DFT results

Crystal, Symmetry, System, Method, Theoretical bandgap [eV], experiment
Zn2CdAl3Bi3Te3, "Cm, monoclinic", -, HSE06, 0.85, -
ordered PbGe0.6Si0.4, "R3m, rhombohedral", fixed Sn5Ge3Si2 cell, LDA, 0.00, -
Pb4CaTe5, I4/mmm, -, WC, 0.98, -
YCd2SbO6, "R3, rhombohedral", -, HISS, 4.47, -
PtCoO2 delafossite, -, "under biaxial strain of +3% in the (10-10) plane, other dimensions fixed", PBEsol, 0.00, "unstrained PtCoO2 (delafossite 3R, R-3m): band gap = 0 eV (metallic, no gap)"
PbZnSn2Sb4, "I-4, tetragonal", at 4.5 gigapascals, PBEsol, 0.00, -
RuIr5, Cmmm, +1% biaxial strain in the (001) plane, r2SCAN+SOC, 0.00, -
Be3ZnSe4, P-43m, at 7.5 GPa, DD-RSH-CAM, 3.83, -
cadmoselite (CdSe), -, "uniaxially strained by +2% along [1-100], zero transverse strain", rSCAN, 0.97, "unstrained CdSe (hexagonal, P63mc): band gap = 1.75 eV"
Li5Ni, "P-62m, hexagonal", -, HSE06, 0.00, -
AgBS2, "I-42d, tetragonal", -, PBEsol, 1.80, -
CuZnIn, "F-43m, cubic", fixed PtZnIn cell, HSE06, 0.00, -